First-principles data

| Crystal | Space group | observed | Theory | Mean atomic volume [Å^3/atom] |
|---|---|---|---|---|
| galena (lead sulfide) | #225 | volume 26.15 Å³/atom (diffraction) | optB86b-vdW | 26.4 |